Simulation summary

Compound & Space group & System & experimental value & Theory & Remark & Result \\
\hline
cubic perovskite PbTiO$_3$ & - & - & - & DFT-PBE & - & harmonic average of the effective mass of holes over crystal directions 0.449 m₀ \\
HfTaC$_2$ & C2/m & ordered P4/mmm structure & - & PET-OMAD-S (machine-learned potential) & - & average volume per atom 11.5 Å³ per atom \\
WN & P6$_3$/mmc & (0001) in-plane biaxial strain of -4.5% & unstrained WN (P-6m2): volume = 10.23 Å³/atom (diffraction) & DFT-PBE & - & average volume per atom 9.6 Å³ per atom \\
W$_2$Mo & Fmmm & - & - & DFT-r2SCAN & - & longest W bond length in the first coordination shell 2.748 Å \\
NaBr & P6$_3$/mmc & from an initial WZ structure & NaBr (cubic, Fm-3m): density = 3.21 g/cm³ (293 K) & DFT-PBE & - & volumetric mass density 2.565 g/cm³; mean nearest-neighbour distance 2.921 Å; lattice parameter a 5.060 Å; unit-cell edge length c 6.008 Å; minimum distance from Na to any other atom 2.921 Å \\
HfZr$_2$TaSe$_8$ & P2/m & ε_[001] = -3.6%, uniaxial & - & PBE+D3(BJ) & - & average volume per atom 22.6 Å³ per atom \\
TeSiO$_4$ & Cmmm & - & - & SevenNet-l3i5 (machine-learned potential) & - & bulk elastic modulus 234 GPa \\
FeCoNi$_2$ & Pmmm & (001) in-plane biaxial strain of -1% & - & DFT-PBEsol & - & theoretical energy gap 0.00 eV \\
KBaAu$_2$Al$_2$ & Cm & - & - & DFT-PBE & - & volumetric mass density 6.425 g/cm³; mean nearest-neighbour distance 2.839 Å; lattice parameter a 11.14 Å; cell length b 5.079 Å; unit-cell edge length c 7.819 Å; lattice angle β of the conventional cell 133.2 ° \\
HfSiO$_4$ & Fmmm & - & HfSiO4 (I41/amd): volume = 10.73 Å³/atom (diffraction) & DFT-PBEsol & - & average volume per atom 23.5 Å³ per atom \\
Cs$_2$TlBiBr$_6$ & Fm$\bar{3}$m & (001) in-plane biaxial strain of +0.75% & - & DFT-PBE & - & volumetric mass density 4.301 g/cm³; mean nearest-neighbour distance 3.190 Å; smallest first-neighbour distance of cesium 4.288 Å; longest Cs bond length in the first coordination shell 4.308 Å; ε$_{zz}$ (z normal to the (001) plane) -0.204 % \\
Ge$_{11}$Si & Cm & - & - & DFT-PBEsol & - & formation energy per atom 0.01 eV per atom \\
Pb2HfNbO6 & P4/mmm & P4/mmm order with 67% unlike pairs & - & optB88-vdW & - & theoretical energy gap 0.00 eV \\
B2 ScMg & - & - & - & DFT (LDA) & - & DOS near E$_F$ (about ±0.2 eV) 1.300 states/eV per atom; mean carrier speed at the Fermi energy 3.034 10⁵ m/s \\
RbAgF$_3$ & Pm$\bar{3}$m & Cmmm symmetry prior to relaxation & - & WC & doubtful: it includes the strain energy of another functional's geometry & total energy with respect to the Pm$\bar{3}$m structure 0.29 meV per atom \\
Y$_2$SnSiO$_7$ & Cm & same cell size and shape as Y$_2$GeSiO$_7$ & - & DFT-r2SCAN & - & average electron effective mass 0.52 m₀ \\
CsCl-type TlI & - & - & volume = 36.99 Å³/atom (diffraction) & rev-vdW-DF2 & - & average volume per atom 37.1 Å³ per atom \\
ordered In$_{0.75}$Ga$_{0.25}$Se & P3m1 & uniaxially strained by +1% along [0001], zero transverse strain & - & PBE0@PBE & - & theoretical minimum direct band gap 1.684 eV \\
ZrTa$_2$B$_3$ & P$\bar{3}$m1 & - & - & MACE-MPA-0 (machine-learned potential) & - & lowest ω$_{opt}$(Γ) (< 0 if imaginary) 120.8 1/cm \\
ordered Sn$_{0.5}$Ge$_{0.5}$Te & Pm & (001) in-plane biaxial strain of +1% & - & DFT-PBE & - & lattice parameter a 4.575 Å; cell length b 4.407 Å; unit-cell edge length c 6.310 Å; volumetric mass density 5.835 g/cm³; mean nearest-neighbour distance 2.904 Å; smallest first-neighbour distance of germanium 2.836 Å \\
ordered Hf$_{0.25}$Zr$_{0.75}$O$_2$ & Amm2 & (001) in-plane biaxial strain of +0.75% & - & DFT-PBE & - & average volume per atom 11.6 Å³ per atom \\
corundum-type In2O3 & R-3c & - & volume = 12.61 Å³/atom (diffraction) & CHGNet 0.3.0 (machine-learned potential) & - & average volume per atom 13.3 Å³ per atom \\
In3GaSe6 & R3 & - & - & vdW-DF-cx & - & theoretical energy gap 0.00 eV \\
PtSSe & Cm & ordered Cm structure & - & PBE+D3(BJ) & - & theoretical energy gap 0.00 eV \\
As$_3$Al$_2$N$_2$P$_3$ & R3m & under 2.5 GPa & - & DFT-PBE & - & DOS near E$_F$ (about ±0.2 eV) 0.168 states/eV per atom \\
MnCo6Pt & P4/mmm & +1.5% biaxial strain in the (100) plane & - & DFT-PBEsol & - & E(ε) − E(0) 3.962 meV per atom; mean in-plane stress σ$_∥$ (positive = tensile) 3.477 GPa \\
PtCoO$_2$ & R$\bar{3}$m & - & - & DFT-PBEsol & - & average volume per atom 10.1 Å³ per atom \\
CoCuIn$_3$ & P3m1 & - & - & DFT (LDA) & doubtful: it includes the strain energy of another functional's geometry & formation energy per atom -0.02 eV per atom \\
ordered W$_{0.5}$Mo$_{0.5}$O$_3$ & P4/mmm & - & - & SCAN & doubtful: it includes the strain energy of another functional's geometry & formation energy per atom -2.14 eV per atom \\
GaBAsSb & R3m & under 2.5 GPa & - & PET-OMAD-S (machine-learned potential) & - & average volume per atom 18.9 Å³ per atom \\
ordered Al$_{0.5}$In$_{0.5}$N & P3m1 & - & - & rSCAN & doubtful: it includes the strain energy of another functional's geometry & formation energy per atom -0.74 eV per atom \\
Pb2ZrSnO6 & P4/mmm & - & - & LDA (VWN) & - & theoretical minimum direct band gap 2.319 eV \\